Crystal & Space group & System & Method & Remark & Calculated bandgap energy [eV] & experimental value \\
\hline
ordered AgInSe$_{1.25}$S$_{0.75}$ & P1 & +2% biaxial strain in the (001) plane, other dimensions held & sX-LDA & - & 1.10 & - \\
MnRhCoAl & F$\bar{4}$3m & - & HSE06 hybrid DFT & - & 0.00 & - \\
Nb$_2$CrMn$_3$Ru$_6$ & C2/m & - & HSE06 hybrid DFT & - & 0.00 & - \\
Cu2GeSe3 & Cc & - & HSE06 hybrid DFT & - & 0.50 & band gap 0.81 eV (300 K, optical absorption edge) \\
SrP6 & Pm-3m & - & HSE06 hybrid DFT & - & 0.00 & - \\
CeSF (cerium fluorosulfide) & P6$_3$/mmc & - & DFT-LDA & - & 0.00 & CeSF (P4/nmm): optical gap 2.08 eV (at an unstated temperature, by optical spectroscopy) \\
monoclinic benzene (C$_6$H$_6$) & P2$_1$/c & +3% biaxial strain in the (001) plane, other dimensions held & HSE06+D3 & - & 5.46 & - \\
Ca$_2$SiSe$_4$ & Cmmm & - & evGW@r2SCAN & - & 1.53 & - \\
BaSr$_2$MgTe$_4$ & P2/m & - & optB88-vdW & - & 1.42 & - \\
MnPt$_3$Ni$_4$ & P4/mmm & +1% biaxial strain in the (001) plane & HSE06 hybrid DFT & not the ground state & 0.00 & - \\
Pt4Pd4Ga & I4/mmm & - & HSEsol & - & 0.00 & - \\
CaCu2O3 & Pmmn & +0.5% biaxial strain in the (001) plane & DFT-LDA & - & 0.00 & - \\
InSb$_3$S$_2$Te$_4$ & Pm & +1% biaxial strain in the (001) plane & r2SCAN50 & - & 2.12 & - \\
rhombohedral Sr8AuN4 & R-3m & +3.6% shear strain between [11-20] and [0001] & DFT-LDA & - & 0.00 & - \\
Zr4Ta4SiGe3 & Pm & on the lattice of Zr4Mo4SiGe3 & HSE06 hybrid DFT & - & 0.00 & - \\
Ta$_2$MnPd$_9$ & I4/mmm & -2.4% uniaxial strain along [100] & r2SCAN meta-GGA & not the ground state & 0.00 & - \\